| formula | space group | system | method | remark | highest optical phonon frequency at Γ [cm^-1] | expt. |
|---|---|---|---|---|---|---|
| beta-GaSe | - | under uniaxial strain of +1.5% in the [1-100] direction, other dimensions fixed | r²SCAN+D3(BJ) | without LO-TO splitting | 307 | unstrained GaSe (hexagonal layered (beta), P63/mmc): highest zone-centre phonon 306.4 cm⁻¹ (single crystal, Raman scattering) |
| CuGeZn | F-43m | same cell size and shape as AuZnGe | vdW-DF3-opt1 | without LO-TO splitting | 131 | - |
| Ag6TeSe6 | R-3m | - | SevenNet-l3i5 (machine-learned potential) | without LO-TO splitting | 182 | - |
| CdCu2Ru2Zn3 | Fmmm | under biaxial strain of -1% in the (001) plane | SevenNet-0 (machine-learned potential) | doubtful: it relaxed to a cell whose proportions differ from the given one's by over 8%; without LO-TO splitting | 239 | - |
| HfNi3Zn4 | I4/mmm | same cell size and shape as HfTi3Zn4 | GGA-PBEsol | without LO-TO splitting | 217 | - |
| Al3As2Sb | P31m | - | GGA-PBEsol | without LO-TO splitting | 357 | - |
| eta-AuSn4 | Ccce | under biaxial strain of -1.6% in the (010) plane | SevenNet-l3i5 (machine-learned potential) | without LO-TO splitting | 117 | - |
| Ag2PbS2 | P-3m1 | - | LDA | without LO-TO splitting | 260 | - |
| Zr2Te | P-3m1 | - | LDA | without LO-TO splitting | 246 | - |
| Bi4Te3 | R-3m | - | MACE-MPA-0+D3(BJ) (machine-learned potential) | without LO-TO splitting | 148 | - |
| MgCd2ZnSe4 | P-42m | - | PET-OMAD-S (machine-learned potential) | without LO-TO splitting | 280 | - |
| CaClO2Sb | P2_1/m | under biaxial strain of +1% in the (001) plane | GGA-PBEsol | without LO-TO splitting | 629 | - |
| Ag3PO4 | P-3m1 | -0.5% uniaxial strain along [11-20] | GGA-PBEsol | without LO-TO splitting | 974 | - |
| Cd4ZnS4Se | R3m | - | MACE-MPA-0 (machine-learned potential) | without LO-TO splitting | 287 | - |
| AgMg2Y | F-43m | - | optB86b-vdW | without LO-TO splitting | 247 | - |
| SrCaHf2N4 | P4mm | +0.8% biaxial strain in the (001) plane | r²SCAN | without LO-TO splitting | 760 | - |
| Nb6TiZr2 | Fmmm | under 6 GPa pressure | r²SCAN | without LO-TO splitting | 197 | - |
| CuGe2Zr | P4/nmm | - | HSE | without LO-TO splitting | 247 | - |
| At3KRb2 | P-3m1 | - | GGA-PBEsol | without LO-TO splitting | 110 | - |
| CoIrV | P6_3/mmc | under biaxial strain of +0.75% in the (0001) plane | GGA-PBEsol | without LO-TO splitting | 295 | - |
| B2V | R-3m | same cell size and shape as CrB2 | GGA-PBEsol | without LO-TO splitting | 1053 | - |
| Al2Mg2S3Te2 | P-3m1 | under 1.5 GPa pressure | HSE06+D3 | without LO-TO splitting | 586 | - |
| AlGaN2 | R-3m | under 6 GPa pressure | r²SCAN | without LO-TO splitting | 806 | - |
| Cu2AlGaTe4 | I-4 | - | HSE | without LO-TO splitting | 309 | - |